Computed values

Formula	Space group	System	Functional	Result	experimental value
ZrTa3P4	P-6m2	-	r2SCAN	average volume per atom 16.5 Å^3/atom	-
Rb2WO4	C2/m	-	the static χ⁽²⁾, static, by perturbation theory	maximum static nonlinear optical coefficient d over all directions for parallel polarisations 0.00 pm/V; powder d_eff in the static limit 0.00 pm/V	-
ScHfTe4I	Pmm2	-	r2SCAN+rVV10	heat of formation -0.97 eV per atom	-
Th2SnTe	Fm-3m	-	r2SCAN	average volume per atom 29.3 Å^3/atom	-
NaLiBe2F6	C2/c	-	HSE06	theoretical bandgap 10.18 eV	-
PdAs3	Im-3	-	r2SCAN+rVV10	mass density 6.77 g/cm3; energy relative to the most stable decomposition products 60 meV/atom; E_coh per atom 3.62 eV per atom; total density of states (TDOS) at E_F 0.55 per eV per atom	-
yttrium oxysulphate (Y2O2(SO4))	C2/c	-	r2SCAN	static ε_r 13.2	-
KLi2P	Pmmn	-	the Wannier-Mott model (on r2SCAN's masses and permittivity)	effective Bohr radius of the Mott-Wannier exciton 12.6 angstrom; exciton binding energy E_b (Wannier–Mott model) 0.114 eV	-
Li4RhH4	I4/m	-	r2SCAN	plasma energy ħω_p (r2SCAN) 4.03 eV; electrical resistivity of a square nanowire 8 nm wide at 300 K (r2SCAN) 21.0 μΩ cm; ρ_ph(77 K) from Ziman's formula with r2SCAN 1.45 μΩ cm; temperature coefficient of resistivity (TCR) due to electron-phonon scattering at 300 K, calculated with r2SCAN 0.494 % per K; Drude mean free time of electrons at 300 K from the r2SCAN functional 19.1 fs; maximum-to-minimum directional resistivity ratio 2.26	-
hafnium monophosphide (HfP)	Fm-3m	-	r2SCAN	average volume per atom 17.8 Å^3/atom	-
LiCaBr3	Imm2	-	r2SCAN	heat of formation -2.06 eV per atom	-
zirconium(IV) molybdate (ZrMo2O8)	C2/m	-	r2SCAN+rVV10	electron density-of-states effective mass 1.29 m_e; electron effective mass in the lightest direction 0.66 m_e; heaviest principal electron mass 3.53 m_e; energy separation to the next conduction band at the CBM 0.53 eV; valence-band DOS effective mass 4.35 m_e; hole effective mass in the lightest direction 1.90 m_e	-
YPt2Al2	P4/nmm	-	r2SCAN	average volume per atom 18.2 Å^3/atom	-
AuTeI	P21/c	-	optB86b-vdW	heat of formation -0.04 eV per atom	-
MgCl2	P-31m	gap: HSE06, wavelength: 589, thickness: 500	r2SCAN with independent particles and HSE06's gap, at long wavelengths	n(0) (IPA) 1.74; long-wavelength birefringence in the independent-particle approximation 0.007	MgCl2 (hexagonal): refractive index 1.59 (at 589 nm, lower of two listed values)
Ba2(O2)F2	C2/m	-	BEEF-vdW	heat of formation -2.99 eV per atom	-
NdGdO3	P3m1	-	a learned potential, at 300 K with vibrations, on a structure that the potential relaxed and DFT didn't	vibrationally corrected equilibrium volume at 300 K (machine learning interatomic potential) 14.62 Å^3/atom	-
CsCl-type TaW	-	-	PBEsol, quasi-harmonic to first order	direction-averaged linear CTE at 300 K from PBEsol 5.4 ppm/°C; average linear thermal expansion coefficient from 300 to 1000 K calculated with PBEsol 5.7 ppm/°C; Grüneisen γ (PBEsol, 300 K) 1.72	-
Th7Ru3	P63mc	-	r2SCAN	solar absorption efficiency of a flat surface 31 %; LSPR quality factor −ε′/ε″ (λ = 633 nm) 0.42; R(633 nm) 67 %; luminous transmittance in daylight (10 nm film) 17 %; reflectance difference between polarizations at 633 nm 7 points; ratio of the second-largest to the largest principal plasma energy 1	-
bismuth(III) fluoride (BiF3)	Fm-3m	-	HSE06	theoretical E_g^dir 6.01 eV	-
NaCdAs	Pnma	-	HSE06	theoretical E_g^dir 0.29 eV	-
CaNi2B2N	I4/mmm	-	phonons alone in r2SCAN, at 300 K	electron MFP at 300 K from r²SCAN 5.0 nm	-
hafnium(IV) sulfide (HfS2)	I41/amd	-	r2SCAN+rVV10	magnetization M 0.00 μB per atom	-
β-bismuth(I) iodide	C2/m	temperature: 600, bands: hse06, doping: 20	Boltzmann transport at a constant relaxation time (r2SCAN's bands fitted to HSE06's, without spin-orbit coupling)	S (n-type, 10²⁰ cm⁻³, 600 K, constant τ) -89 μV K⁻¹; conductivity effective mass at an electron concentration of 10²⁰ cm⁻³ and 600 K 0.31 m_e; Fermi surface complexity factor at 600 K for an electron concentration of 10²⁰ cm⁻³ 1.1; n-type PF_max (600 K, τ = 10 fs) 9.1 μW/(cm K²); maximum n-type power factor along the best axis at 600 K (τ = 10 fs) 19.2 μW/(cm K²); n-type power factor anisotropy at 600 K (best-axis peak over worst-axis value at the same doping) 35.6	-
Pb2(BO3)F	R3	-	r2SCAN	heat of formation -2.00 eV per atom	-
TaO2I	Cmcm	-	r2SCAN	CBM effective mass 0.50 m_e	-
Lu3Ru3GeAs2	P-62m	-	r2SCAN	magnetization M 0.00 μB per atom	-
Zr4CoP	P4/mcc	-	r2SCAN+rVV10	mass density 6.84 g/cm3; energy relative to the most stable decomposition products 116 meV/atom; E_coh per atom 6.04 eV per atom; total density of states (TDOS) at E_F 0.88 per eV per atom	-
Ge(NH3)Br2	Cm	-	r2SCAN+D4	heat of formation -0.53 eV per atom	-
RhPS	P213	-	r2SCAN	heat of formation -0.85 eV per atom	-
Na2SO4	C2	-	HSE06	average volume per atom 14.0 Å^3/atom	Na2SO4 (Cmcm): volume 12.57 Å³/atom (diffraction)
monoclinic germanium monoarsenide	-	-	optB86b-vdW	heat of formation -0.04 eV per atom	-